First-principles data

Formula, Symmetry, System, Functional, Remark, Result, measured
LuVO3 perovskite, -, pressurized to 5 GPa, r²SCAN, -, length of lattice vector a 5.613 Å; b 7.418 Å; cell parameter along the c axis 5.143 Å; mass per unit volume 8.496 g/cm³; average distance from each atom to its closest neighbor 2.009 Å; shortest center-to-vertex distance in the Lu coordination polyhedron 2.167 Å, "LuVO3 (Pnma): a = 5.561 Å (quoted experimental value, on the paper's own axes)"
Sc2Cr2CSi2, C2/m, pressurized to 4 GPa, r²SCAN, -, length of lattice vector a 10.22 Å; b 3.464 Å; cell parameter along the c axis 6.643 Å; mass per unit volume 4.482 g/cm³; average distance from each atom to its closest neighbor 2.144 Å; shortest center-to-vertex distance in the Cr coordination polyhedron 1.867 Å, -
Cd3In2Al, Cmmm, (001) plane strained biaxially by -3.6%, r²SCAN, -, length of lattice vector a 5.050 Å; b 16.91 Å; cell parameter along the c axis 3.164 Å; mass per unit volume 7.298 g/cm³; average distance from each atom to its closest neighbor 2.947 Å; shortest center-to-vertex distance in the In coordination polyhedron 3.112 Å, -
Ti2MoCo6Ni3, R3m, -, r²SCAN, -, length of lattice vector a 5.045 Å; cell parameter along the c axis 18.35 Å; mass per unit volume 8.887 g/cm³; average distance from each atom to its closest neighbor 2.440 Å, -
hcp Al, P6_3/mmc, uniaxial strain ε = +1.6% along [0001], r²SCAN, "doubtful: the k-mesh, or the interpolation on it, may be too coarse", length of lattice vector a 2.813 Å; average distance from each atom to its closest neighbor 2.813 Å; shortest center-to-vertex distance in the Al coordination polyhedron 2.813 Å; maximum first-shell bond length around aluminum 2.859 Å; average strain perpendicular to the loading direction -0.280 %, -
WO3, P-421m, -, r²SCAN, -, length of lattice vector a 7.595 Å; cell parameter along the c axis 3.888 Å; mass per unit volume 6.865 g/cm³; average distance from each atom to its closest neighbor 1.798 Å; shortest center-to-vertex distance in the O coordination polyhedron 1.777 Å; maximum first-shell bond length around oxygen 2.013 Å, WO3 (P21/c): density = 7.16 g/cm³ (specific gravity)
U3Si2C2, I4/mmm, -, GGA-PBEsol, -, length of lattice vector a 3.607 Å; cell parameter along the c axis 16.52 Å; mass per unit volume 12.28 g/cm³; average distance from each atom to its closest neighbor 2.104 Å, "a = 3.574, c = 18.882 Å (single crystal, X-ray diffraction)"
LuAgMo2O8, P-3m1, pressurized to 20 GPa, HSE, -, length of lattice vector a 5.755 Å; cell parameter along the c axis 5.618 Å; mass per unit volume 6.212 g/cm³; average distance from each atom to its closest neighbor 1.805 Å; shortest center-to-vertex distance in the Ag coordination polyhedron 2.298 Å; maximum first-shell bond length around silver 2.298 Å, -
Mn5Co, Cmmm, -, GGA-PBEsol, "doubtful: the run may have ended in a false, metastable or unconverged electronic or spin state", length of lattice vector a 3.442 Å; b 10.38 Å; mass per unit volume 9.023 g/cm³; average distance from each atom to its closest neighbor 2.425 Å, -
Mg2Cd3S3Se2, Imm2, -, HSE, -, length of lattice vector a 4.180 Å; b 4.187 Å; cell parameter along the c axis 29.32 Å; mass per unit volume 4.141 g/cm³; average distance from each atom to its closest neighbor 2.529 Å, -
Ba2In5Al3, P-4m2, pressurized to 1.5 GPa, r²SCAN, -, length of lattice vector a 4.785 Å; cell parameter along the c axis 11.65 Å; mass per unit volume 5.787 g/cm³; average distance from each atom to its closest neighbor 2.952 Å; shortest center-to-vertex distance in the Al coordination polyhedron 2.704 Å; maximum first-shell bond length around aluminum 2.776 Å, -
NiAgCu3, Cm, -, GGA-PBEsol, -, length of lattice vector a 8.661 Å; b 2.638 Å; cell parameter along the c axis 6.341 Å; mass per unit volume 9.747 g/cm³; average distance from each atom to its closest neighbor 2.485 Å; lattice angle β of the conventional cell 122.8 degrees, -
BaLaCuS2Te, Cmcm, -, GGA-PBEsol, -, length of lattice vector a 4.183 Å; b 14.28 Å; cell parameter along the c axis 11.49 Å; mass per unit volume 5.148 g/cm³; average distance from each atom to its closest neighbor 2.598 Å, -
ZrPd6Bi, P4/mmm, -, r²SCAN, -, length of lattice vector a 4.044 Å; cell parameter along the c axis 8.135 Å; mass per unit volume 11.72 g/cm³; average distance from each atom to its closest neighbor 2.815 Å, -
HfWO4, I41md, -, r²SCAN, -, length of lattice vector a 6.833 Å; cell parameter along the c axis 6.091 Å, -
V5S8, C2/m, -, r²SCAN, -, length of lattice vector a 11.27 Å; b 6.927 Å; cell parameter along the c axis 8.006 Å; mass per unit volume 3.729 g/cm³; average distance from each atom to its closest neighbor 2.366 Å; lattice angle β of the conventional cell 133.2 degrees, "b = 6.65 Å (powder X-ray diffraction, on the paper's own axes), density = 3.9 g/cm³ (single crystal, F2/m setting, measured density)"
K2MoOCl5, I4mm, -, HSE, -, length of lattice vector a 7.104 Å; cell parameter along the c axis 9.594 Å; mass per unit volume 2.520 g/cm³; average distance from each atom to its closest neighbor 2.482 Å, -
Al3In3P2As3Sb, Pmm2, -, r²SCAN, -, length of lattice vector a 4.160 Å; b 12.52 Å; cell parameter along the c axis 5.890 Å; mass per unit volume 4.512 g/cm³; average distance from each atom to its closest neighbor 2.492 Å, -
MnFe2Ni, P4/mmm, -, GGA-PBEsol, doubtful, length of lattice vector a 2.443 Å; cell parameter along the c axis 7.038 Å; mass per unit volume 8.910 g/cm³; average distance from each atom to its closest neighbor 2.443 Å; shortest center-to-vertex distance in the Fe coordination polyhedron 2.443 Å; maximum first-shell bond length around iron 2.482 Å, -
In6PBi2Sb3, Cm, uniaxial strain ε = +2% along [001], r²SCAN, -, length of lattice vector a 23.99 Å; b 4.573 Å; cell parameter along the c axis 8.124 Å; mass per unit volume 5.970 g/cm³; average distance from each atom to its closest neighbor 2.768 Å; shortest center-to-vertex distance in the Sb coordination polyhedron 2.811 Å, -
antiperovskite Ca3SnO, Pm-3m, at 0.5 GPa, r²SCAN, -, length of lattice vector a 4.813 Å; mass per unit volume 3.796 g/cm³; average distance from each atom to its closest neighbor 2.606 Å; shortest center-to-vertex distance in the Sn coordination polyhedron 3.404 Å; maximum first-shell bond length around tin 3.404 Å; ΔV/V -0.820 %, Ca3SnO (Pm-3m) at ambient pressure: a = 4.834 Å (diffraction)
HfZrV6Ge4, Amm2, (001) plane strained biaxially by +2.4%, r²SCAN, -, length of lattice vector a 5.246 Å; b 5.242 Å; cell parameter along the c axis 13.85 Å; mass per unit volume 7.551 g/cm³; average distance from each atom to its closest neighbor 2.617 Å; shortest center-to-vertex distance in the V coordination polyhedron 2.585 Å, -
LaFeO3, R-3c, -, GGA-PBEsol, -, length of lattice vector a 5.460 Å; cell parameter along the c axis 13.12 Å; mass per unit volume 7.143 g/cm³; average distance from each atom to its closest neighbor 2.041 Å, "LaFeO3 (perovskite, Pnma): density = 6.631 g/cm³ (from unit-cell volume)"
TaNb3P4, P21/m, at 3 GPa, r²SCAN, -, length of lattice vector a 7.235 Å; b 4.925 Å; cell parameter along the c axis 8.145 Å; mass per unit volume 7.482 g/cm³; average distance from each atom to its closest neighbor 2.412 Å; ⟨d⟩ from the P site to its 6 NNs 2.557 Å, -
Mn2Hf3Si4, C2/m, +0.75% biaxial strain in the (001) plane, r²SCAN, -, length of lattice vector a 9.714 Å; b 4.012 Å; cell parameter along the c axis 7.487 Å; mass per unit volume 9.168 g/cm³; average distance from each atom to its closest neighbor 2.418 Å; shortest center-to-vertex distance in the Mn coordination polyhedron 2.255 Å, -
Pt2Al, Pmma, +1.5% biaxial strain in the (001) plane, r²SCAN, -, length of lattice vector a 16.62 Å; b 3.983 Å; cell parameter along the c axis 5.399 Å; mass per unit volume 15.51 g/cm³; average distance from each atom to its closest neighbor 2.609 Å; shortest center-to-vertex distance in the Al coordination polyhedron 2.539 Å, "Pt2Al (Pmma): a = 16.297, b = 3.921, c = 5.439 Å (on the paper's own axes)"
C4H12Br4CuN2, C2/c, pressurized to 6 GPa, HSE06+D3, -, length of lattice vector a 9.966 Å; b 6.395 Å; cell parameter along the c axis 15.20 Å; mass per unit volume 3.457 g/cm³; average distance from each atom to its closest neighbor 1.345 Å; shortest center-to-vertex distance in the N coordination polyhedron 1.030 Å, -
C6F4I2, P2_1/c, -, HSE06+D3, -, length of lattice vector a 8.140 Å; b 6.058 Å; cell parameter along the c axis 9.288 Å; mass per unit volume 2.970 g/cm³; average distance from each atom to its closest neighbor 1.466 Å; lattice angle β of the conventional cell 101.1 degrees, "a = 6.219, b = 11.617, c = 5.788 Å (180 K, X-ray diffraction, on the paper's own axes)"
VZrS2Se2, P-3m1, pressurized to 1 GPa, rev-vdW-DF2, -, length of lattice vector a 3.508 Å; cell parameter along the c axis 11.58 Å; mass per unit volume 4.901 g/cm³; average distance from each atom to its closest neighbor 2.528 Å; shortest center-to-vertex distance in the Zr coordination polyhedron 2.539 Å; maximum first-shell bond length around zirconium 2.539 Å, -
GeBiSbTe4, -, 2D slab, HSE, -, length of lattice vector a 4.256 Å; b 7.377 Å; average distance from each atom to its closest neighbor 2.930 Å; out-of-plane distance between the outermost atoms 11.24 Å, -
C, R-3m, -, r2SCAN+rVV10, -, length of lattice vector a 2.455 Å; cell parameter along the c axis 20.50 Å; mass per unit volume 2.237 g/cm³; average distance from each atom to its closest neighbor 1.418 Å; shortest center-to-vertex distance in the C coordination polyhedron 1.418 Å; maximum first-shell bond length around carbon 1.418 Å, "C (graphite, P63/mmc): density = 2267 kg/m³"
IrAg7, Fm-3m, pressurized to 3 GPa, r²SCAN, -, length of lattice vector a 8.066 Å; mass per unit volume 11.99 g/cm³; average distance from each atom to its closest neighbor 2.852 Å; shortest center-to-vertex distance in the Ir coordination polyhedron 2.852 Å; maximum first-shell bond length around iridium 2.852 Å; ΔV/V -2.219 %, -